Simulation summary

crystal; symmetry; system; experiment; method; remark; result
GeSb2S4; -; nanosheet; -; r2SCAN; doubtful; IP 6.24 eV
W3MoO12; Pmm2; -2.4% biaxial strain in the (001) plane; -; PBE; -; average volume per atom 14.3 Å³/atom
SnSi2CGe2; No. 44; +1.5% shear deformation between [001] and [100]; -; SevenNet-l3i5 (machine-learned potential); doubtful: it relaxed to a cell whose proportions differ from the given one's by over 8%; "strain energy Es 0.498 meV atom⁻¹; shear stress τ 0.536 GPa"
TiSrO3; No. 194; -; TiSrO3 (Pm-3m): volume 11.91 Å³/atom (diffraction); revTPSS; -; average volume per atom 12.5 Å³/atom
MoWO6; No. 25; biaxial ε∥ = -4.5%, (001) plane; -; PBEsol; -; "maximum first-shell W–neighbour separation r_max 1.858 Å; (001) out-of-plane strain 7.704 %"
HfTi3CP3; No. 160; -; -; PBE; -; "density 6.022 g/cm³; ⟨dNN⟩ 2.406 Å; lattice parameter a 3.423 Å; c lattice constant 34.82 Å; mean bond length between the P site and its 6 nearest neighbours 2.523 Å"
Mg4GeSnO8; No. 156; -; -; MACE-MPA-0 (machine-learned potential); -; B0 103 GPa
Zn2SSe; No. 115; -; -; GW (G0W0 from PBE); -; calculated min. direct gap 2.534 eV
Ge3Sn3N8; R-3m; -; -; SevenNet-l3i5 (machine-learned potential); -; average volume per atom 12.0 Å³/atom
AlInN2; No. 31; biaxial ε∥ = -1.5%, (001) plane; -; PBE+D3(BJ); -; me* 0.18 m_0
inverse perovskite InLa3N; -; biaxial ε∥ = -1.2%, (001) plane; unstrained InLa3N (cubic, Pm-3m): density 6.821 g/cm³ (calculated from X-ray lattice parameter); PBEsol; -; "density 7.103 g/cm³; ⟨dNN⟩ 2.718 Å; shortest In–neighbor distance in the first coordination shell 3.538 Å; maximum first-shell In–neighbour separation r_max 3.570 Å; (001) out-of-plane strain 0.623 %"
HfTi2GeO8; Imm2; on the lattice of HfSn2GeO8; -; PBEsol; -; me* 0.80 m_0
Zr2N2O; No. 62; -; -; PBEsol; -; energy difference ΔE with respect to the Pm phase -23.95 meV atom⁻¹
MoWTe4; No. 187; biaxial ε∥ = -1.6%, (0001) plane; -; PBE; -; calculated band-gap energy 0.67 eV
GeHf2O6; No. 5; -; -; PBE; doubtful; direction-averaged hole mass mh (harmonic mean) 3.444 m_0
TaCrC2; No. 123; -; -; revPBE; without LO-TO splitting; maximum zone-center phonon frequency (no LO-TO splitting) 627 cm-1
B2 VRu; Pm-3m; -; -; r2SCAN; -; "elastic modulus C44 101.1 GPa; ν (Hill average) 0.358; polycrystalline longitudinal elastic wave velocity vl 6.329 km/s; shear sound speed (polycrystalline) 2.973 km/s; Debye temperature from elastic constants 418.9 K"
AlGa5Sb6; No. 157; -; -; PBEsol; -; average volume per atom 28.5 Å³/atom
WSiC2; Cm; -1.6% biaxial strain in the (001) plane; -; PBEsol; -; average volume per atom 11.3 Å³/atom
RuZrSi; No. 189; biaxial ε∥ = -1%, (0001) plane; -; PBEsol; -; density of states within about 0.2 eV of the Fermi energy 0.453 states/eV per atom
Cd3SSeTe; P3m1; -; -; SevenNet-0 (machine-learned potential); -; ΔHf -0.56 eV per atom
rock-salt VC; Fm-3m; +1.6% biaxial strain in the (001) plane; -; r2SCAN; -; "density of states within about 0.2 eV of the Fermi energy 0.562 states/eV per atom; Fermi-surface average of vF 4.726 10⁵ m/s; strain energy Es 10.20 meV atom⁻¹; average in-plane stress (σxx + σyy)/2 (tensile > 0) 10.89 GPa"
fcc Cu; -; -; shear modulus 46 GPa (fcc), Young's modulus 130 GPa (fcc, 298 K), C11 168 GPa (single crystal, 300 K), C12 121 GPa (fcc, single crystal, 298 K), C44 75 GPa (cubic, single crystal, 298 K); GFN1-xTB (tight binding); -; "G_Hill 17.19 GPa; modulus of elasticity (Hill average) 47.78 GPa; elastic modulus C11 86.68 GPa; elastic modulus C12 65.09 GPa; elastic modulus C44 23.47 GPa"
beta-Sn; -; under biaxial strain of +2% in the (001) plane, other dimensions fixed; -; GFN1-xTB (tight binding); -; "strain energy Es 14.04 meV atom⁻¹; average in-plane stress (σxx + σyy)/2 (tensile > 0) 4.854 GPa"
Co9Pt2Mn; No. 164; -; -; PBEsol; -; average volume per atom 11.4 Å³/atom
PtRhMo6; No. 123; -; -; PET-MAD-S 1.6 (machine-learned potential); -; B0 228 GPa
Sn4SSe2Te; No. 25; biaxial ε∥ = -1%, (001) plane; -; PET-MAD-S 1.6 (machine-learned potential); -; "strain energy Es 2.618 meV atom⁻¹; average in-plane stress (σxx + σyy)/2 (tensile > 0) -0.694 GPa"
CdCl2; -; nanosheet; -; HSE06; -; calculated band-gap energy 5.54 eV
Hf2PbBaO6; No. 25; -; -; PBEsol; without LO-TO splitting; maximum zone-center phonon frequency (no LO-TO splitting) 741 cm-1
In4PAs3; No. 121; -; -; PBE+D3(BJ); -; ΔHf -0.19 eV per atom
SnZrPb2O6; No. 99; biaxial ε∥ = -1%, (110) plane; -; PBEsol; -; "lattice parameter a 4.117 Å; c lattice constant 8.211 Å; density 8.597 g/cm³; ⟨dNN⟩ 2.136 Å; shortest Pb–neighbor distance in the first coordination shell 2.545 Å; maximum first-shell Pb–neighbour separation r_max 2.580 Å"
CdPbCs2Br6; No. 25; +2.4% uniaxial strain parallel to [010]; -; r²SCAN+rVV10; -; calculated band-gap energy 0.92 eV